Calculated properties

LaY2In6 intermetallic (P6/mmm, No. 191), (10-10) surface, 14.7-Å-thick slab | HSE | calculated band gap: 0.00 eV
TaPd3 (Pmmn), (100) surface, 11.3 Å film | HISS | calculated band gap: 0.00 eV
Heusler ScCu2Ga | TASK | calculated band gap: 0.00 eV
CrPdAs (chromium palladium arsenide) (Pnma, No. 62) | vdW-DF | calculated band gap: 0.00 eV
Hf2VPt intermetallic (P4/mmm, No. 123) | BLYP | calculated band gap: 0.00 eV
NiCu3 intermetallic (P-6m2, No. 187) | HSE | calculated band gap: 0.00 eV; vs experimental value: Cu0.75Ni0.25 (alloy, Fm-3m): band gap = 0 eV (metallic, no gap)
CsCo2S2 (cesium cobalt sulfide) (I4/mmm, No. 139) | vdW-DF-cx+SOC | calculated band gap: 0.00 eV
Au2PdSn intermetallic (I-4m2, No. 119) | OFR2 | calculated band gap: 0.00 eV
RhCu3 intermetallic (I4/mmm, No. 139), (100) surface, 7.3-Å-thick slab | HSE | calculated band gap: 0.00 eV
Rb2PdCl3I (Amm2) | HSE | calculated band gap: 2.40 eV
chalcopyrite CuBSe2 | DD-RSH-CAM | calculated band gap: 2.63 eV
NpS2 (neptunium sulfide) (P4/nmm, No. 129), (001) surface, 14.9-Å-thick slab | HSE | calculated band gap: 0.00 eV
Y2NiIn intermetallic, thin (110)-oriented layer, ~7 Å thick, indexed on the ordered crystal's axes, outermost In replaced by Ga | HSE | calculated band gap: 0.00 eV
YInGa2Al2N6 (C2) | HSE06@PBE | calculated band gap: 2.65 eV
Y6PtZn5 intermetallic (Cmmm, No. 65), (010) surface, 14.9-Å-thick slab | HSE12s | calculated band gap: 0.00 eV
Al1 Ga1 N2 P1 Sc1 (Cm, No. 8) | HSE | calculated band gap: 1.77 eV
Ag2 Hg1 S3 Sn1 Te1 (Cm, No. 8), (010) surface, 16.3-Å-thick slab | HISS | calculated band gap: 1.87 eV
PdNi7 intermetallic (R-3m, No. 166) | r²SCAN | calculated band gap: 0.00 eV
Ge2 Sb2 Se1 Te4 (Cm, No. 8), (010) surface, 8.9-Å-thick slab | r²SCAN+rVV10 | calculated band gap: 0.23 eV; vs experimental value: Ge2 Sb2 Se1 Te4 (alloy, R-3m): band gap = 0.59 eV (film, FTIR reflectance and ellipsometry)
Sb1 Sc4 Te3 (I4/mmm, No. 139), (100) surface, 14.5-Å-thick slab | HSE | calculated band gap: 0.00 eV
Y2Pd12BiSb (yttrium palladium bismuth antimonide) (I4/mmm, No. 139) | LDA (VWN) | calculated band gap: 0.00 eV
BaSnNb2O8 (barium tin niobium oxide) (C2/m, No. 12), (100) surface, 4.5-Å-thick slab | HSE03 | calculated band gap: 2.97 eV
VCu2 intermetallic (I4/mmm, No. 139), (101) surface, 9.8-Å-thick slab | WC | calculated band gap: 0.00 eV
BaHBr2 (P2/m) | evGW@r²SCAN | calculated band gap: 7.74 eV
BaZnS2 (P42/m) | optB88-vdW | calculated band gap: 2.34 eV
BaSnO3 (barium tin oxide) (Pnma, No. 62) | GGA-PBEsol | calculated band gap: 2.28 eV; vs experimental value: BaSnO3 (perovskite, Pm-3m): band gap = 3.1 eV
La3Pd2CuAl3 intermetallic (P-62m, No. 189), (10-10) surface, 18.8-Å-thick slab | SOGGA | calculated band gap: 0.00 eV
Pt5Sn (Cmmm) | GGA-PBEsol | calculated band gap: 0.00 eV
Fe2Ir2Mn2AlGa (P-4m2) | HSE | calculated band gap: 0.00 eV
Sc2RuIr, (110) film, about 9 Å thick | DFT-LDA | calculated band gap: 0.00 eV
Cd1 S2 Sn2 Te1 (Cmcm, No. 63) | r²SCAN+SOC | calculated band gap: 0.00 eV
Sr2BiF2 (strontium bismuth fluoride) (I4/mmm, No. 139), (101) surface, 7.8-Å-thick slab | GGA-PBEsol | calculated band gap: 0.00 eV